Computed values

## Sn2VW5 [P-4m2, No. 115]
PBEsol results
computed bandgap energy: 0.00 eV

## Mo4SiGe [Pmc21]
LDA results
N(E) within ~0.4 eV of EF: 0.818 states/eV per atom

## Ge5Si [P2_1/m, No. 11]
GFN1-xTB (tight binding) results
G_VRH: 35.27 GPa
modulus of elasticity (Hill average): 90.69 GPa
Voigt-Reuss-Hill Poisson ratio ν_VRH: 0.286
empirical-model Hv: 5.326 GPa
polycrystalline longitudinal sound velocity: 5.098 km/s
polycrystalline transverse sound velocity: 2.793 km/s

## β-USi2 [P6/mmm], +3% biaxial strain in the (10-10) plane
HSE06 results
volume per atom: 18.9 A^3/atom
measured: unstrained USi2 (P6/mmm): volume = 20.08 Å³/atom (diffraction)

## As2In5N2Sb [R3m, No. 160], +1% uniaxial strain along [0001]
HSE06 results
computed bandgap energy: 0.00 eV

## Ni2TaZn [P4/mmm, No. 123]
SevenNet-l3i5 (machine-learned potential) results
volume per atom: 13.1 A^3/atom

## chromic oxide [Immm, No. 71], spins 120° spiral
HSE06 results
magnetization M: 0.00 μ_B/atom

## LiZr3O6 [Cm]
HSE06 results
computed bandgap energy: 0.00 eV